With HLE17, we obtain for Ru2Y2Tb3O12 [C2/m] (remark: doubtful) an electronic DOS in a window of about ±0.4 eV centered on the Fermi energy of 0.442 states/eV per atom.
With r2SCAN, we obtain for substitutional C on the N site (C_N) in MoHfN [P4/nmm] (1 of 8 replaced) a substitution energy of 1.79 eV.
Calculations on the Zr5Se4 (110) surface [I4/m] (film 21.9 angstroms in thickness) with BEEF-vdW yield an electronic DOS in a window of about ±0.2 eV centered on the Fermi energy of 0.601 states/eV per atom.
Calculations on the Ga4MgSr (11-20) surface [P-6m2] (film 6.6 angstroms in thickness) with vdW-DF3-opt2 yield an electronic DOS in a window of about ±0.2 eV centered on the Fermi energy of 0.496 states/eV per atom.
Calculations on Ni6MgGe6 [P6/mmm] with PBEsol yield an electronic DOS in a window of about ±0.4 eV centered on the Fermi energy of 0.469 states/eV per atom.
With r2SCAN, we obtain for substitutional Na on the Si site (Na_Si) in full-Heusler Co2MnSi (1 of 8 replaced) an electronic DOS in a window of about ±0.4 eV centered on the Fermi energy of 0.369 states/eV per atom, a spin polarization near EF of 68.74 %, a total spin moment per cell of 37.01 μ_B and a highest spin magnetic moment among all atomic sites of 3.164 μ_B.
With HSE06, we obtain for Al3Co2 [I4/mmm] (remark: doubtful: it includes the strain energy of another functional's geometry) a ΔEf of -0.46 eV atom⁻¹.
With LDA, we obtain for the AgNiTi (110) surface [I4mm] (film 13.4 angstroms in thickness) a WF of 4.74 eV.
With HSE06, we obtain for Ni4Co2Fe3Mn [Pmm2] (remark: doubtful: it relaxed to a cell whose proportions differ from the given one's by over 8%) a magnetic moment of 2.07 μB/atom.
With r2SCAN, we obtain for the (010) surface of Cu2V2O7 [Fdd2] (5.1 Å film) (remark: not the ground state) a CBM depth below vacuum of 6.57 eV.
Calculations on Au4MnHf [P4/mmm] with r2SCAN yield a cell parameter a of 3.489 Å and a unit-cell edge length c of 8.721 Å.
With PBEsol, we obtain for the (0001) surface of rhombohedral NdOF [R-3m] (19.5 Å film) (remark: doubtful: the run may have ended in a false, metastable or unconverged electronic or spin state) a surface energy per unit area of 0.94 J m-2.
With PBEsol, we obtain for K2NaLi3Ni2O4 [C222] a ΔEf of -1.18 eV atom⁻¹.
Calculations on SnCdEu [P6_3mc] with r2SCAN yield a spin polarization near EF of 94.39 % and a highest spin magnetic moment among all atomic sites of 6.550 μ_B.
Calculations on the Pt6Ba2SiAs (11-20) surface [R-3m] (film 13.4 angstroms in thickness) with PBEsol yield a surface energy per unit area of 0.98 J m-2.
With mTASK, we obtain for substitutional F on the O site (F_O) in Na2SO3 [P-3] (1 of 18 replaced) a total spin moment per cell of 1.004 μ_B and a highest spin magnetic moment among all atomic sites of 0.391 μ_B.
With r2SCAN, we obtain for the FeLaSi3 (100) surface [I4mm] (film 6.2 angstroms in thickness) an electronic DOS in a window of about ±0.2 eV centered on the Fermi energy of 0.686 states/eV per atom.
Calculations on the (11-20) surface of In2TeSe [R-3m] (4.2 Å film) with PBEsol yield an electronic DOS in a window of about ±0.2 eV centered on the Fermi energy of 0.470 states/eV per atom.
With r2SCAN, we obtain for beta-NiB4O7 a cell parameter a of 10.85 Å, a b of 6.341 Å and a unit-cell edge length c of 5.179 Å.
Calculations on the Mg2GeO4 (001) surface [Fddd] (film 13.5 angstroms in thickness) with rev-vdW-DF2 yield a CBM depth below vacuum of 3.96 eV.
Experiment gives undoped MoMgO4 (C2/m) a band gap of 4.97 eV (single crystal, optical absorption edge). With B3LYP, we obtain for substitutional Mn on the Mo site (Mn_Mo) in wolframite-type MoMgO4 (1 of 4 replaced) (remark: doubtful) a computed largest Eg near the Fermi energy of 2.125 eV.
Calculations on a neutral Ag monovacancy (V_Ag) in AgSrSi [P6_3/mmc] (supercell size: 24 atoms, reference: pure elements) with r2SCAN yield an energy of formation of 1.43 eV.
Calculations on Ba3NF3 [P2_1/m] with HISS yield a computed minimum vertical band gap of 2.974 eV.
Experimentally, undoped SnZnCu2Se4 (kesterite, I-4) has a band gap of 1.0 eV (approximate value). With HSE12, we obtain for substitutional Cr on the Sn site (Cr_Sn) in kesterite SnZnCu2Se4 [I-4] (with 20% chromium) a computed largest Eg near the Fermi energy of 0.684 eV, a computed E_gap (HOMO-LUMO) of 0.684 eV, a total spin moment per cell of 2 μ_B and a highest spin magnetic moment among all atomic sites of 3.166 μ_B.
Calculations on the Ga2ZnMgBa (100) surface [I-4m2] (film 4.5 angstroms in thickness) with r2SCAN yield an electronic DOS in a window of about ±0.2 eV centered on the Fermi energy of 0.461 states/eV per atom.
Calculations on a neutral Ir monovacancy (V_Ir) (next to 12 Ir) in RhIr3 [P4/mmm] (32-atom simulation cell) with MVS yield an electronic DOS in a window of about ±0.4 eV centered on the Fermi energy of 1.009 states/eV per atom.
Calculations on a neutral Pd vacancy (site 4 of 5) in NbPd12Sn3 [P4/mmm] (32-atom cell) with HSE06 yield an electronic DOS in a window of about ±0.4 eV centered on the Fermi energy of 0.304 states/eV per atom.
Calculations on La12AsPS10 [C2/m] with r2SCAN yield a ρ of 5.568 g/cc, a mean NN distance of 2.950 Å, a cell parameter a of 13.89 Å, a b of 12.58 Å, a unit-cell edge length c of 7.258 Å and a lattice angle β of the conventional cell of 100.0 degrees.
Calculations on the GaPt2Ti2Sb (110) surface [I-42d] (film 10.7 angstroms in thickness) with r2SCAN yield an ionization potential of 4.24 eV.
Calculations on the PdPt (11-20) surface [P-6m2] (film 9.5 angstroms in thickness) with r2SCAN yield a WF of 5.09 eV.
Calculations on the FeCN2 (11-20) surface [P6_3/mmc] (film 4.6 angstroms in thickness) with PBEsol (remark: not the ground state) yield a WF of 4.59 eV.
With r2SCAN+D3(BJ), we obtain for a neutral Al interstitial (Al_i) in AlGaSc2N4 [Pm] (supercell size: 32 atoms, reference: pure elements) an energy of formation of 3.87 eV.